At the r2SCAN level, LaY<sub>5</sub>Al<sub>2</sub>O<sub>12</sub> (Cm) (remark: doubtful) shows a hole mass (harmonic mean over directions) of 1.978 m_e. According to PBE+U, Mn<sub>3</sub>BPO<sub>7</sub> (Cm) has a largest spin moment on one atom of 4.640 μB. According to PET-OMAD-S (machine-learned potential), Cs2Se (P21/c) has an energy of formation of -1.09 eV/atom. According to optB88-vdW, Cu<sub>6</sub>AlSn (Pmm2) has a volume of 13.5 Å³/atom. At the PBE level, a 2D sheet of Bi<sub>2</sub>ScSbSe<sub>2</sub>Te<sub>4</sub> (+3% biaxial strain in its plane) (remark: doubtful) shows an electron affinity of 4.79 eV. At the SevenNet-l3i5 (machine-learned potential) level, CrB-type CaSi (Cmcm) (-3% uniaxial strain along [010], other dimensions held) shows an energy relative to the unstrained cell of 6.795 meV/atom and a uniaxial stress, positive in tension of -3.183 GPa. At the rigid-ion Morse (force field) level, Ba<sub>2</sub>ZrTiO<sub>6</sub> (P4/mmm) (-4.5% biaxial strain in the (001) plane, other dimensions held) shows an energy relative to the unstrained cell of 85.14 meV/atom and a mean in-plane stress, positive in tension of -25.07 GPa. At the PBE level, Pb4 S1 Se1 Te2 (C2) shows a hole mass (harmonic mean over directions) of 0.160 m_e and an energy relative to the Pmm2 order of 5.338 meV/atom. At the MACE-MPA-0 (machine-learned potential) level, HfTiN (Pmn2<sub>1</sub>) (+2.4% uniaxial strain along [010]) shows an energy relative to the unstrained cell of 5.310 meV/atom and a uniaxial stress, positive in tension of 5.292 GPa. At the PBE level, CdZnO<sub>2</sub> (R3m) (remark: doubtful: so small a gap may close between the k-points) shows a theoretical band gap of 0.03 eV. According to MACE-MPA-0 (machine-learned potential), cubic AlP (+1.6% biaxial strain in the (110) plane, other dimensions held) has an energy relative to the unstrained cell of 7.339 meV/atom and a mean in-plane stress, positive in tension of 3.455 GPa. At the PBE+D3(BJ) level, VW2NbS8 (P3m1) shows a volume of 17.5 Å³/atom. At the vdW-DF-cx level, PbZnTe<sub>2</sub> (R-3m) shows a density of states within about 0.2 eV of the Fermi level of 0.149 states/eV per atom. According to HSE06@PBE, MgIn<sub>2</sub>GeO<sub>6</sub> (P-6m2) (at 4 GPa) has a theoretical band gap of 1.60 eV. According to r2SCAN, HfW<sub>2</sub>TiO<sub>8</sub> (P2/m) (+1.2% biaxial strain in the (001) plane) has a longest distance from W to its first shell of neighbours of 2.051 Å and a strain normal to the (001) plane of -1.587 %. At the HSE06@PBE level, Sr<sub>2</sub>HfZrO<sub>6</sub> (I4/m) shows a theoretical band gap of 5.75 eV. At the PBEsol+D3 level, Mg<sub>2</sub>GaAl<sub>3</sub>O<sub>8</sub> (Cm) shows a mean electron mass of 0.34 m_e. At the PBEsol level, AuCuSn<sub>2</sub> (P-3m1) shows a lattice constant a of 4.232 Å, a lattice constant c of 5.233 Å, a density of 10.19 g/cm³, a mean distance to the nearest neighbour of 2.668 Å, a shortest distance from Sn to its first shell of neighbours of 2.720 Å and a longest distance from Sn to its first shell of neighbours of 2.826 Å. As measured, it has a = 4.26, c = 5.269 Å (single crystal, X-ray diffraction). At the PBE+rVV10L level, wurtzite CuCl (P6<sub>3</sub>mc) (-1% biaxial strain in the (0001) plane) shows a theoretical band gap of 0.49 eV. Experiment gives unstrained CuCl (zincblende, F-43m) a band gap of 3.42 eV (4 K, exciton absorption series). At the PBE level, Mn2NiAuSb2 (R3m) shows a lattice constant a of 4.353 Å, a lattice constant c of 21.65 Å, a density of 8.537 g/cm³, a mean distance to the nearest neighbour of 2.592 Å, a shortest distance from Au to its first shell of neighbours of 2.717 Å and a longest distance from Au to its first shell of neighbours of 2.845 Å. At the HSE06 level, tetragonal PbVO<sub>3</sub> (spins alternating (001) planes) shows a largest spin moment on one atom of 0.989 μB. At the GFN1-xTB (tight binding) level, HfTi<sub>3</sub>O<sub>8</sub> (P-4m2) shows a volume of 10.8 Å³/atom. According to SevenNet-0 (machine-learned potential), TiNbO<sub>4</sub> (Cmmm) (+2% biaxial strain in the (001) plane) has a volume of 11.7 Å³/atom. At the PBE level, Pb2ZrTiO6 (Pmm2) (remark: doubtful) shows a lattice constant c of 4.451 Å. According to PBEsol, AsGa<sub>2</sub>AlN<sub>4</sub> (P-4m2) (at 3 GPa) has a change in volume of -1.849 %. According to HSE06@PBE, a sheet of LaLuGeI2 (-1.2% biaxial strain in its plane) (remark: doubtful) has an ionization energy of 4.55 eV. According to MACE-MPA-0 (machine-learned potential), Pb<sub>4</sub>S<sub>2</sub>SeTe (I-4m2) has a volume of 30.2 Å³/atom. According to SevenNet-0+D3(BJ) (machine-learned potential), ScCu<sub>2</sub>GaO<sub>4</sub> (C2/m) has a bulk modulus of 140 GPa. At the rev-vdW-DF2 level, CoAgAl (I4mm) (+1.6% uniaxial strain along [001]) shows a volume of 13.9 Å³/atom. According to PBE+D3(BJ), NbO<sub>2</sub> (R3m) has a density of states within about 0.2 eV of the Fermi level of 0.774 states/eV per atom, a mean Fermi velocity of 2.237 10⁵ m/s, a Drude plasma energy (mean over directions) of 3.241 eV, a Drude plasma energy (in the basal plane) of 3.956 eV, a Drude plasma energy (along c) of 0.459 eV and a resistivity times mean free path, ρλ (mean over directions) of 11.36 10⁻¹⁶ Ω m². At the r2SCAN+D3(BJ) level, AuAg<sub>3</sub>In<sub>2</sub> (P-6m2) (+3.6% biaxial strain in the (0001) plane) shows a density of states within about 0.2 eV of the Fermi level of 0.216 states/eV per atom. At the r2SCAN level, Pb<sub>2</sub>SiGe<sub>3</sub> (P3m1) shows an energy of formation of 0.28 eV/atom.